We ran PET-OMat-S (machine-learned potential) on Ga$_{2}$AlAs$_{3}$ (gallium aluminum arsenide) [C222$_{1}$, orthorhombic] and found that its G$_{H}$ is 39.45 GPa, its modulus of elasticity (Hill average) is 97.60 GPa, its Hill-averaged Poisson ratio is 0.237, its empirically estimated Vickers hardness is 5.958 GPa, its polycrystalline P-wave velocity is 5.007 km/s and its polycrystalline shear wave velocity is 2.940 km/s. When Ba$_{5}$Bi$_{2}$OS [P4/mmm, tetragonal] is calculated with HSE06 hybrid DFT, the calculated minimum vertical band gap is 1.037 eV. We ran DFT-LDA on Ta$_{2}$Ti$_{2}$CN$_{3}$ [P3m1, trigonal] (in the Ta$_{2}$W$_{2}$CN$_{3}$ lattice) and found that its magnetic moment is 0.03 μB/atom. We ran GGA-PBEsol on ScGaAlN$_{3}$ (scandium gallium aluminum nitride) [Imm2, orthorhombic] (P = 2.5 GPa) (remark: without LO-TO splitting) and found that its highest Γ-point phonon frequency is 642 cm^-1. We ran DFT-LDA on the Mo-Cu-Al compound MoCuAl$_{4}$ [I4/mmm, tetragonal] (remark: without LO-TO splitting) and found that its highest Γ-point phonon frequency is 421 cm^-1. We ran HISS on Cd$_{2}$Ge$_{2}$As$_{3}$P [C2, monoclinic] and found that its average electron effective mass is 0.07 m_0. We ran HSE06 hybrid DFT on Na3As [P63/mmc] (on the lattice of Na3Sb) and found that its calculated energy band gap is 0.34 eV. When InB$_{4}$P$_{5}$ [R3m, rhombohedral] is calculated with PET-OMat-S (machine-learned potential) (remark: without LO-TO splitting), the highest Γ-point phonon frequency is 781 cm^-1. We ran HSEsol on YCo3B2 [P6/mmm] (at 20 GPa) and found that its volume per atom is 9.6 A^3/atom. Measurements on YCo3B2 (P6/mmm) at ambient pressure find a volume of 11.01 Å³/atom (diffraction). When LaLuCu$_{2}$O$_{2}$Se$_{2}$ [P4mm, tetragonal] (-0.8% strain applied along the [100] axis) is calculated with HSE06 hybrid DFT, the calculated energy band gap is 2.13 eV. We ran GGA-PBEsol on the Mn-Fe-Zn-Al compound MnFeZnAl$_{3}$ [I4/mmm, tetragonal] and found that its magnetic moment is 0.26 μB/atom. We ran r2SCAN meta-GGA on Cu$_{2}$ZnCdV$_{2}$O$_{8}$ [C2/m, monoclinic] and found that its mean high-frequency relative permittivity is 6.117 and its static refractive index n(0) averaged over directions is 2.473. We ran DFT-LDA on Sr2Au [Pnnm] (+2.4% biaxial strain in the (010) plane) and found that its calculated energy band gap is 0.00 eV. When Mg2Hg4Se3S3 [P1] is calculated with SOGGA, the volume per atom is 25.8 A^3/atom. We ran BEEF-vdW on LaCu2Zn2 [I4/mmm] and found that its E$_{f}$ is -0.26 eV/atom. We ran HSE06 hybrid DFT on Ba5TeSe4 [Immm] and found that its calculated minimum vertical band gap is 2.678 eV. When WSeTe [C2/m, monoclinic] (ε$_{biax}$ = -2% in the (100) plane) is calculated with r2SCAN+D3(BJ), the lowest optical-branch frequency at the BZ center (negative for an imaginary mode) is 104.3 cm^-1. When Ba2Mn4PbGe3 [Amm2] is calculated with GGA-PBEsol, the calculated density is 7.193 g/cm^3, the ⟨d$_{NN}$⟩ is 2.623 Å, the a-axis length is 5.870 Å, the unit-cell parameter b is 5.855 Å, the unit-cell parameter c is 12.35 Å and the avg. distance from Ge to its 4 NNs is 2.408 Å. We ran r2SCAN+SOC on CaAg$_{2}$Ge (calcium silver germanide) [R$\bar{3}$m, rhombohedral] and found that its E$_{f}$ is -0.19 eV/atom. We ran MS0 on the Y-Zn-In compound Y$_{2}$ZnIn [P4/mmm, tetragonal] (+1.2% strain applied along the [001] axis) and found that its volume per atom is 24.5 A^3/atom. When La$_{6}$Sn$_{3}$O$_{2}$ (lanthanum tin oxide) [I4/mmm, tetragonal] is calculated with r2SCAN meta-GGA, the volume per atom is 29.3 A^3/atom. We ran r2SCAN+SOC on the W-Rh-Pt compound WRhPt [Imm2, orthorhombic] and found that its DOS near E$_{F}$ (about ±0.2 eV) is 0.578 states/eV per atom and its average electron speed at the Fermi level is 5.702 10⁵ m/s. We ran r2SCAN meta-GGA on CdGa4Bi4Se [R3m] and found that its calculated density is 6.895 g/cm^3, its ⟨d$_{NN}$⟩ is 2.684 Å, its a-axis length is 4.470 Å, its unit-cell parameter c is 54.55 Å and its average distance from the Bi site to its 4 nearest neighbors is 2.750 Å. We ran r2SCAN meta-GGA on Nb2Mo4IrPt [Pmmm] and found that its volume per atom is 16.0 A^3/atom. When MgFeNi2C [P4/mmm] is calculated with PBEsol+SOC, the DOS near E$_{F}$ (about ±0.2 eV) is 0.512 states/eV per atom, the maximum local spin moment is 0.382 μB and the max. abs. orbital moment on a single atom is 0.037 μB. We ran GGA-PBEsol on Ba2BiTaO6 [R-3] and found that its volume per atom is 15.5 A^3/atom. When CaCdSn2P4 [I-4] is calculated with GGA-PBEsol, the average electron effective mass is 0.11 m_0. When the Mo-Ir-Ni compound Mo$_{2}$IrNi [Pmmm, orthorhombic] is calculated with vdW-DF, the calculated energy band gap is 0.00 eV. We ran r2SCAN meta-GGA on Li$_{2}$InAlS$_{4}$ (lithium indium aluminum sulfide) [I$\bar{4}$2m, tetragonal] and found that its E$_{f}$ is -1.32 eV/atom. When the V-Co-Ga compound VCo$_{3}$Ga$_{2}$ [P4/mmm, tetragonal] is calculated with SOGGA, the E$_{f}$ is -0.32 eV/atom. When Sn3Ge3S2Se2Te2 [Cm] is calculated with HSE06 hybrid DFT (remark: doubtful: it relaxed to a cell whose proportions differ from the given one's by over 8%), the E$_{f}$ is -0.21 eV/atom. We ran HSE06 hybrid DFT on the K-Sr compound KSr$_{4}$ [R$\bar{3}$m, rhombohedral] and found that its calculated energy band gap is 0.00 eV.